First-principles data

At the DFT-HSE06 level, CdNaRbSe2 (space group Pnma, No. 62) shows a calculated bandgap energy of 2.3 eV.
According to DFT-r2SCAN, RbNa2H3 (space group Immm) has a shear modulus of 12.9 GPa and an E of 31 GPa.
In the lab, NbRbO3 (P-1) shows a volume of 17.27 Å³/atom (diffraction). According to r2SCAN+rVV10, NbRbO3 (space group R3m, No. 160) has a cell volume per atom of 14 Å³/atom.
At the DFT-r2SCAN level, Ca2Ir2Pt7B5 (space group Cm) shows a net magnetic moment μ of 0.0 μB/atom.
According to r2SCAN+U, PtMnLa2O6 (space group P21/c, No. 14) has a volumetric mass density of 8.00 g/cm3 and an E_hull (compound itself excluded from the hull) of 35 meV atom⁻¹.
At the DFT-PBE level, NiTa2 (space group I4/mmm, No. 139) (no spin) shows a volumetric mass density of 14.78 g/cm3, a cohesive energy of 7.12 eV/atom and a N(E_F) of 1.08 per eV per atom.
At the DFT-PBE level, Pt2Pd6Se (space group Cmmm, No. 65) shows a ΔE_f of -0.1 eV/atom.
According to DFT-r2SCAN, Pt2WV (space group Pmm2, No. 25) has a shear modulus of 148.1 GPa and an E of 380 GPa.
At the DFT-PBE level, In4Au2Mg3 (space group I4/mmm, No. 139) shows a net magnetic moment μ of 0.0 μB/atom.
According to DFT-PBE, Rb4PtCrSe4 (space group P21) has a cell volume per atom of 32 Å³/atom.
In experiments on VMoO5 (P4/n), the ordered moment is 0.41 μB (for V, 2 K, neutron powder diffraction). At the DFT-HSE06 level, VMoO5 (space group P4/nmm) shows a maximum on-site magnetic moment of 0.66 Bohr magnetons and a J_s of 0.00 T.
At the r2SCAN with spin-orbit coupling level, Al2GaP3 (space group P-4m2, No. 115) (temperature: 300, doping: 20) shows a transport effective mass of electrons for n = 10²⁰ cm⁻³ at 300 K of 0.41 m_0, an n-type PF_max (300 K, τ = 10 fs) of 8.5 μW/(cm K²), an n-type PF_max (best axis, 300 K, τ = 10 fs) of 9.3 μW/(cm K²), a hole conductivity effective mass m*_c (p = 10²⁰ cm⁻³, T = 300 K) of 0.71 m_0, a p-type PF_max (300 K, τ = 10 fs) of 13.5 μW/(cm K²) and a (S²σ)_max for hole doping along the highest-PF axis (CRTA, τ = 10 fs, T = 300 K) of 15.9 μW/(cm K²).
According to DFT-r2SCAN, ZrLi5N3 (space group R3m, No. 160) has a net magnetic moment μ of 0.0 μB/atom.
At the r2SCANh level, Fe3Y2Ba3O12 (space group P1, No. 1) shows an electronic band gap (r2SCANh hybrid meta-GGA) of 1.79 eV and a difference between the direct and fundamental band gaps (r2SCANh) of 0.00 eV.
At the DFT (LDA) level, Bi2O2(SO4) (space group C2/c) shows a net magnetic moment μ of 0.0 μB/atom.
At the DFT-r2SCAN level, VMnF4 (space group Cmmm, No. 65) shows a ΔE_f of -3.0 eV/atom.
At the DFT-PBE level, K3(CO3)F (space group R-3c) shows a volumetric mass density of 2.39 g/cm3, an E_hull (compound itself excluded from the hull) of 7 meV atom⁻¹ and a cohesive energy of 4.63 eV/atom.
According to r2SCAN+U, NiLaKO3 (space group P4/mmm, No. 123) has a cell volume per atom of 15 Å³/atom.
According to DFT-PBE, CrOCl (space group Pmmn, No. 59) has a net magnetic moment μ of 0.0 μB/atom.
According to DFT-r2SCAN, Bi2HBO5 (space group Cm, No. 8) has a cell volume per atom of 13 Å³/atom.
At the r2SCAN+U level, MnBe2O4 (space group C2/m, No. 12) shows an E_hull (compound itself excluded from the hull) of 41 meV atom⁻¹.
At the DFT-r2SCAN level, ZnGeN2 (space group P-42c, No. 112) shows a first-step O2 uptake by mass of 28.9 %.
According to DFT-r2SCAN, CaMgAg (space group Pnma) has a net magnetic moment μ of 0.0 μB/atom.
At the DFT-r2SCAN level, Ba2NiCoO5 (space group I41md) shows a current spin polarization along the optimal direction of 0.0 %, a maximum altermagnetic splitting ΔE_max of 0.00 eV, an average altermagnetic spin splitting of 0.000 eV and a stabilization energy of the best altermagnetic state over the best non-altermagnetic state of -1.5 meV per magnetic atom.